Computed values

Fr2WBr6 (space group Fm-3m); BEEF-vdW; calculated electronic band gap: 0.00 eV
CoI2O6 (space group P21); PBEsol+DMFT; calculated electronic band gap: 3.21 eV; vs measured: band gap 3.7 eV (powder, optical absorption edge)
RhNi3 (space group Pm-3m, no. 221), (111) slab, 4.1 Å slab; HSEsol; calculated electronic band gap: 0.00 eV
CuP4 (space group P21/c, no. 14), (010) slab, 7.3 Å slab; HISS; calculated electronic band gap: 0.00 eV
Cs2BaI4 (space group C2/m, no. 12), (010) slab, 12.7 Å slab; HISS; calculated electronic band gap: 4.46 eV
OsSbS (space group P21/c); r²SCAN; calculated electronic band gap: 1.33 eV; vs measured: band gap 1.2 eV (thermal gap, from data above 700 K, resistivity vs temperature)
BeSiSb2 (space group I-42d), (110) surface, 6.1 Å film; HSE06; calculated electronic band gap: 0.00 eV
RbSb2 (space group C2/m, no. 12), (110) slab, 8.0 Å slab; HISS; calculated electronic band gap: 1.07 eV
Ag3AuSe2 (space group R32, no. 155); GGA-PBEsol; calculated electronic band gap: 0.00 eV; vs measured: Ag3AuSe2 (I4132): band gap 0.9 eV (powder, diffuse reflectance)
LuMn2Ge2 (space group I4/mmm, no. 139), (100) slab, 7.7 Å slab; HSE06; calculated electronic band gap: 0.00 eV
Ti8Ge4AlSnPb2 (space group C2/m); r²SCAN+SOC; calculated electronic band gap: 0.00 eV
Ru4IrNiAl4 (space group P4mm, no. 99); r²SCAN-L; calculated electronic band gap: 0.00 eV
Ba2Zn2O2SeTe (space group P3m1, no. 156); HSE06; calculated electronic band gap: 1.93 eV
In2AlP3 (space group Cm, no. 8); GGA-PBEsol; calculated electronic band gap: 1.27 eV
MgRuO4 (space group I41/a); HSE06 (remark: doubtful); calculated electronic band gap: 0.91 eV
Zr2O (space group Pnnm, no. 58), (001) slab, 9.6 Å slab; HSEsol; calculated electronic band gap: 0.00 eV
MgPtAgGa (space group F-43m), (110) surface, 4.5 Å film; HISS; calculated electronic band gap: 0.00 eV
CsKSnF6 (space group P3m1, no. 156); r²SCANh; calculated electronic band gap: 7.40 eV
V2Sn (space group I4/mmm, no. 139), (101) slab, 15.2 Å slab; HSE06; calculated electronic band gap: 0.00 eV
Ag5In2Sn2 (space group P-1, no. 2), (010) slab, 10.1 Å slab; HISS; calculated electronic band gap: 0.00 eV
TlAsTe2 (space group R3m, no. 160), (11-20) slab, 6.2 Å slab; optB88-vdW; calculated electronic band gap: 0.71 eV; vs measured: bulk TlAsTe2 (amorphous): optical gap 0.62 eV (300 K)
Mn4PdPtNi6 (space group C2/m, no. 12); PBEsol+DMFT; calculated electronic band gap: 0.00 eV
Hf4CuZn3 (space group P4/mmm); r²SCAN; calculated electronic band gap: 0.00 eV
NiAu, (001) film, about 14 Å thick, with Cu for the outermost Au; HSE06; calculated electronic band gap: 0.00 eV
Mg4Pt2Ga3 (space group C2/m), (001) surface, 10.9 Å film; r²SCAN; calculated electronic band gap: 0.00 eV
LuSn2 (space group Cmcm, no. 63), (001) slab, 10.6 Å slab; HSE12; calculated electronic band gap: 0.00 eV
CaZnAsH (space group R-3m, no. 166), (11-20) slab, 6.1 Å slab; HISS; calculated electronic band gap: 1.86 eV
TiTa2Mo (space group Immm, no. 71); HISS+SOC; calculated electronic band gap: 0.00 eV
Rb3Mn2Br7 (space group I4/mmm, no. 139), (001) slab, 13.6 Å slab; HSE06 (remark: not the ground state); calculated electronic band gap: 3.22 eV
Mg4NiAu2 (space group R-3m, no. 166), (10-10) slab, 5.2 Å slab; HSEsol; calculated electronic band gap: 0.00 eV
SrAu6Ge (space group R-3m, no. 166), (11-20) slab, 17.1 Å slab; v2-sregTM; calculated electronic band gap: 0.00 eV
TiNi2Si6 (space group P-3m1, no. 164), (10-10) slab, 12.8 Å slab; LDA; calculated electronic band gap: 0.00 eV